MoIr₃ (P6₃/mmc), +2.4% biaxial strain in the (11-20) plane / HSE06 / calculated E_g 0.00 eV
Y₂InN (P6₃/mmc) / HSE03 / calculated E_g 0.00 eV
GaAl₃N₄ (P3m1), +1.5% uniaxial strain along [0001], other dimensions held / LDA / calculated E_g 3.24 eV [measured: Al0.75Ga0.25N (alloy, wurtzite, P63mc): band gap 5.25 eV (film, 300 K, deep-UV photoluminescence)]
NbMoAl₆ (P4/mmm) / HSE06 / calculated E_g 0.00 eV
SrTlB2O6 (R-3) / HSE06 / calculated E_g 0.00 eV
Sb₄Se₃ (R3̄m), at 2 GPa / r2SCAN+D3(BJ) (remark: doubtful: so small a gap may close between the k-points) / calculated E_g 0.03 eV
Ta₂WV (P4/mmm) / PBEsol+DMFT / calculated E_g 0.00 eV
HfMo₂SiC₄ (P3m1) / BLYP / calculated E_g 0.00 eV
ThOHBr (R3̄m) / HSE06+D3(BJ) / calculated E_g 4.58 eV
Hf₃Ru₆InGa₂ (Immm) / HSE06 / calculated E_g 0.00 eV
Ca₂LaAlN (P4/mmm), on the lattice of Ca2LaInN / PBEsol / calculated E_g 0.00 eV
Zr₃Ti₃SiAs₂ (P6̄2m) / HSE06 / calculated E_g 0.00 eV
IrB (Pnma) / HISS / calculated E_g 0.00 eV
CsSbTe₂ (R3m) / PBEsol / calculated E_g 0.68 eV
zinc germanium dinitride (R3̄m) / DSH / calculated E_g 2.27 eV [measured: ZnGeN2 (Pna21): band gap 3.4 eV (vapor-liquid-solid grown, photoluminescence)]
KNa2Au3SbP (R3m), -0.8% biaxial strain in the (0001) plane / HSE06 / calculated E_g 0.63 eV
CoNi₂Mn (R3̄m) / r2SCAN+rVV10 / calculated E_g 0.00 eV
BaGa2Al4 (Cmmm) / HSE06 / calculated E_g 0.00 eV
ZrSiNbN₃ (P3m1) / optB88-vdW / calculated E_g 0.00 eV
lutetium sesquiselenide (R3̄c) / HSE06 / calculated E_g 2.89 eV
Cs₂SnHgBr₆ (R3̄) / HSE06 / calculated E_g 0.83 eV
MgLa₂Y (P4mm), -1.6% biaxial strain in the (001) plane / HSE06 / calculated E_g 0.00 eV
hafnium(IV) oxide (Pmn2₁) / HISS+SOC / calculated E_g 6.29 eV [measured: HfO2 (phase not stated): band gap 5.6 eV]
Sc₂SbAsO₆ (R3m) / HSE06 / calculated E_g 5.16 eV